Calculated properties

With DFT (r2SCAN), we obtain for RaBaH4 (No. 26) a magnetic moment per atom of 0.00 μB per atom.

Calculations on Ba2RuH6 (No. 225) with r²SCAN+rVV10 yield a mass density of 4.98 g cm⁻³, a formation energy with respect to competing phases of -185 meV atom⁻¹ and an E_coh per atom of 3.47 eV per atom.

With HSE (25% exact exchange in Si, 33% in Ge) defect energies with mass action, we obtain for germanium containing 10^20.29 gallium atoms per cm³, grown in a 10^−1.5 bar hydrogen atmosphere at 850 °C and then heat-treated at 650 °C (remark: an upper limit) a log10 of the compensating charge density in cm⁻³ of 12.

With DFT (r2SCAN), we obtain for TlPO4 (Pnma) a magnetic moment per atom of 0.00 μB per atom.

Calculations on the (100) surface of LuIrBi (F-43m) with r²SCAN+rVV10 yield an E_surf of 1.51 J/m2.

With DFT (r2SCAN), we obtain for YRhAs (No. 62) (no spin) a mass density of 7.95 g cm⁻³, an E_coh per atom of 5.37 eV per atom and an electronic DOS g(EF) of 0.514 per eV per atom.

With DFT-PBE, we obtain for AuIn2 (C1) at In richness 0.25 a work-function spread across facets of 140 meV and a mean surface stress of 0.628 N/m.

Calculations on ZnTe with 1% CdTe, doped with 10^17.5 cm⁻³ Li, grown at 950 °C with anion share 0.5 with r²SCAN yield a log10 hole carrier concentration (cm-3) of 18.45 and a supersaturation Δμ of -0.940 eV.

Calculations on LaTiSbO6 (P312) (temperature: 300, carriers: electrons, doping: 19) with DFT (r2SCAN) yield a second-best-axis μn at room temperature computed with AMSET of 16 cm²/Vs, a fraction of electron scattering due to polar phonons in the pure crystal at room temperature of 96 %, an AMSET-calculated mobility at room temperature for an electron concentration of 10¹⁹ cm⁻³ of 16 cm²/Vs, an n-type electrical conductivity from AMSET at a carrier density of 10¹⁹ cm⁻³ and T = 300 K of 25 S/cm and a conduction-band deformation potential of 2.4 eV.

Calculations on BaTa2O3(AsO4)2 (No. 155) with DFT-PBEsol yield a volume of 14.6 Å3/atom.

With r²SCAN+rVV10, we obtain for BaSnPoO6 (No. 149) a mass density of 6.26 g cm⁻³, a formation energy with respect to competing phases of 46 meV atom⁻¹ and an E_coh per atom of 4.57 eV per atom.

Calculations on hexagonal barium bromide with r²SCAN+rVV10 yield a volume of 33.4 Å3/atom. As measured, BaBr2 (Pnma) has a volume of 33.90 Å³/atom (diffraction).